* rock-salt SiC (space group Fm-3m): vdW-DF-C09 volume 8 A^3/atom; vs experiment: SiC (R3m): volume = 10.33 Å³/atom (diffraction)
* Al3V3N8 (space group Pm), +0.5% biaxial strain in the (100) plane: SevenNet-l3i5 (machine-learned potential) volume 12 A^3/atom
* ZrVTi2Si4 (space group Cmmm): optB88-vdW volume 15 A^3/atom
* Ba2TiPbO6 (space group P4/mmm, no. 123): PBEsol volume 14 A^3/atom